Simulation summary

Ga₃Pt₄MgSr₂ (space group #115) by r²SCAN (remark: metallic, and in good metals electrons carry most of the heat) -> ratio of bulk to shear moduli (K/G) 3.64, P-wave velocity VP 3.66 km/s, transverse sound velocity 1.64 km/s, Debye sound velocity vD 1.85 km/s, Debye temperature 203 K, minimum phonon thermal conductivity 0.53 W/(m·K)
Ag₃MgCa₄ (space group #123) by r²SCAN (remark: metallic, and in good metals electrons carry most of the heat) -> ratio of bulk to shear moduli (K/G) 2.87, P-wave velocity VP 3.59 km/s, transverse sound velocity 1.75 km/s, Debye sound velocity vD 1.97 km/s, Debye temperature 197 K, minimum phonon thermal conductivity 0.45 W/(m·K)
Ga₄Ni₄Sr₃ (space group #217) by r²SCAN (remark: metallic, and in good metals electrons carry most of the heat) -> ratio of bulk to shear moduli (K/G) 1.90, P-wave velocity VP 4.60 km/s, transverse sound velocity 2.56 km/s, Debye sound velocity vD 2.85 km/s, Debye temperature 316 K, minimum phonon thermal conductivity 0.75 W/(m·K)
MoZn₂MgN₄ (space group #121) by r²SCAN -> ratio of bulk to shear moduli (K/G) 2.31, P-wave velocity VP 6.76 km/s, transverse sound velocity 3.54 km/s, Debye sound velocity vD 3.96 km/s, Debye temperature 511 K, minimum phonon thermal conductivity 1.4 W/(m·K)
WNb₄Ta₃ (space group #123) by r²SCAN (remark: metallic, and in good metals electrons carry most of the heat) -> ratio of bulk to shear moduli (K/G) 4.09, P-wave velocity VP 4.55 km/s, transverse sound velocity 1.95 km/s, Debye sound velocity vD 2.21 km/s, Debye temperature 252 K, minimum phonon thermal conductivity 0.69 W/(m·K)
Pb₃O₄ (space group #55) by r²SCAN -> ratio of bulk to shear moduli (K/G) 1.81, P-wave velocity VP 2.82 km/s, transverse sound velocity 1.59 km/s, Debye sound velocity vD 1.77 km/s, Debye temperature 205 K, minimum phonon thermal conductivity 0.50 W/(m·K)
SnSb₂Te₃ (space group #164) by r2SCAN+rVV10 (remark: metallic, and in good metals electrons carry most of the heat) -> ratio of bulk to shear moduli (K/G) 4.10, P-wave velocity VP 2.67 km/s, transverse sound velocity 1.15 km/s, Debye sound velocity vD 1.29 km/s, Debye temperature 122 K, minimum phonon thermal conductivity 0.27 W/(m·K)
SrNi5As3 (space group Cmcm) by r²SCAN (remark: metallic, and in good metals electrons carry most of the heat) -> ratio of bulk to shear moduli (K/G) 2.34, P-wave velocity VP 5.27 km/s, transverse sound velocity 2.75 km/s, Debye sound velocity vD 3.07 km/s, Debye temperature 372 K, minimum phonon thermal conductivity 0.99 W/(m·K); vs lab value: Debye temperature 338.4 K (orthorhombic LaCo5P3-type, calorimetric, low-temperature specific heat)
Al₂Zn₄Y₃ (space group #12) by r²SCAN (remark: metallic, and in good metals electrons carry most of the heat) -> ratio of bulk to shear moduli (K/G) 1.41, P-wave velocity VP 5.29 km/s, transverse sound velocity 3.19 km/s, Debye sound velocity vD 3.53 km/s, Debye temperature 385 K, minimum phonon thermal conductivity 0.87 W/(m·K)
Zr2Ni2Sb (space group P4/mbm) by r²SCAN (remark: metallic, and in good metals electrons carry most of the heat) -> ratio of bulk to shear moduli (K/G) 2.44, P-wave velocity VP 5.26 km/s, transverse sound velocity 2.71 km/s, Debye sound velocity vD 3.03 km/s, Debye temperature 350 K, minimum phonon thermal conductivity 0.89 W/(m·K)
In₅NiY (space group #123) by r²SCAN (remark: metallic, and in good metals electrons carry most of the heat) -> ratio of bulk to shear moduli (K/G) 2.58, P-wave velocity VP 3.75 km/s, transverse sound velocity 1.90 km/s, Debye sound velocity vD 2.13 km/s, Debye temperature 225 K, minimum phonon thermal conductivity 0.53 W/(m·K)
C₁₁H₁₈O₄ (space group #4) by r2SCAN+rVV10 -> ratio of bulk to shear moduli (K/G) 1.94, P-wave velocity VP 3.81 km/s, transverse sound velocity 2.11 km/s, Debye sound velocity vD 2.35 km/s, Debye temperature 348 K, minimum phonon thermal conductivity 1.1 W/(m·K)
Al₄Pt₃Pd (space group #146) by r²SCAN (remark: metallic, and in good metals electrons carry most of the heat) -> ratio of bulk to shear moduli (K/G) 2.35, P-wave velocity VP 5.16 km/s, transverse sound velocity 2.69 km/s, Debye sound velocity vD 3.01 km/s, Debye temperature 368 K, minimum phonon thermal conductivity 0.99 W/(m·K)
Au₈Ag₂Sc (space group #12) by r²SCAN (remark: metallic, and in good metals electrons carry most of the heat) -> ratio of bulk to shear moduli (K/G) 4.07, P-wave velocity VP 3.40 km/s, transverse sound velocity 1.46 km/s, Debye sound velocity vD 1.65 km/s, Debye temperature 189 K, minimum phonon thermal conductivity 0.52 W/(m·K)
AcSCl (space group P21/c) by r2SCAN+rVV10 -> ratio of bulk to shear moduli (K/G) 1.91, P-wave velocity VP 3.36 km/s, transverse sound velocity 1.87 km/s, Debye sound velocity vD 2.08 km/s, Debye temperature 196 K, minimum phonon thermal conductivity 0.40 W/(m·K)
Au₅Ag₂Cu (space group #139) by r²SCAN (remark: metallic, and in good metals electrons carry most of the heat) -> ratio of bulk to shear moduli (K/G) 4.98, P-wave velocity VP 3.36 km/s, transverse sound velocity 1.34 km/s, Debye sound velocity vD 1.52 km/s, Debye temperature 176 K, minimum phonon thermal conductivity 0.51 W/(m·K)